DFT results

* Hf3Mg2Li2N6 (space group No. 156): r2SCAN meta-GGA atomic volume 11.5 Å³ per atom
* Cu4LiO5 (space group No. 87): DFT (PBEsol) atomic volume 8.8 Å³ per atom
* CrSi63 (space group No. 215): r2SCAN meta-GGA atomic volume 20.2 Å³ per atom
* Pb3O2(OH)2 (space group R3c): vdW-DF-cx atomic volume 17.5 Å³ per atom
* TaScN (space group No. 129): r2SCAN meta-GGA atomic volume 14.2 Å³ per atom
* Sc11Te16 (space group No. 10): r2SCAN+rVV10 atomic volume 29.4 Å³ per atom
* RbSc4S6 (space group C2/m): r2SCAN meta-GGA atomic volume 22.6 Å³ per atom
* Ta5AuBiAg5Cs12Te22Se2 (space group No. 5): r2SCAN+rVV10 atomic volume 39.8 Å³ per atom
* ThSc8Ca3O16 (space group No. 31): r2SCAN meta-GGA atomic volume 11.9 Å³ per atom
* Pd5LaRb2As2 (space group No. 139): r2SCAN meta-GGA atomic volume 23.6 Å³ per atom
* Zn3Au3Rh2 (space group No. 51): r2SCAN meta-GGA atomic volume 15.1 Å³ per atom
* SiB2O5 (space group No. 19): r2SCAN meta-GGA atomic volume 8.7 Å³ per atom
* TiNa2N2 (space group No. 15): r2SCAN meta-GGA atomic volume 14.6 Å³ per atom
* V2Nb2Ta3S2 (space group No. 139): r2SCAN meta-GGA atomic volume 17.0 Å³ per atom
* zirconium silicon telluride (space group No. 129): DFT (PBEsol) atomic volume 20.8 Å³ per atom; vs experiment: volume 21.66 Å³/atom (295 K, diffraction)
* YNiAl2 (space group Cmcm): r2SCAN+rVV10 atomic volume 17.6 Å³ per atom
* NiMn3Ge3 (space group No. 62): r2SCAN meta-GGA atomic volume 15.2 Å³ per atom
* PdPt4Au (space group C2/m): r2SCAN meta-GGA atomic volume 15.6 Å³ per atom
* Ba6Mg20In3 (space group R-3m): r2SCAN meta-GGA atomic volume 29.6 Å³ per atom
* TiGaO3F (space group No. 83): r2SCAN meta-GGA atomic volume 12.8 Å³ per atom
* K2BaAl3Si3 (space group P63/mcm): r2SCAN meta-GGA atomic volume 27.9 Å³ per atom
* Ac10N9H (space group No. 83): r2SCAN+rVV10 atomic volume 20.8 Å³ per atom
* Be3PbO4 (space group No. 190): r2SCAN meta-GGA atomic volume 10.3 Å³ per atom
* BiTi2O (space group No. 11): r2SCAN+rVV10 atomic volume 16.8 Å³ per atom
* CrIn36Zn3N40 (space group No. 6): r2SCAN meta-GGA atomic volume 15.3 Å³ per atom
* ThSn2S4 (space group I4/mmm): HSE06+D3 atomic volume 23.8 Å³ per atom
* germanium(IV) selenide (space group No. 227): r2SCAN+rVV10 atomic volume 22.6 Å³ per atom
* PdGeTeO6 (space group No. 5), spin-unpolarized: r2SCAN meta-GGA atomic volume 11.7 Å³ per atom
* AlLaS3 (space group No. 15): r2SCAN+rVV10 atomic volume 24.6 Å³ per atom
* Zr16Hf4O37S (space group No. 1): r2SCAN meta-GGA atomic volume 12.1 Å³ per atom
* Ac2NaO2 (space group No. 139): r2SCAN+rVV10 atomic volume 31.6 Å³ per atom
* Cs4TeO5 (space group No. 5): r2SCAN meta-GGA atomic volume 24.3 Å³ per atom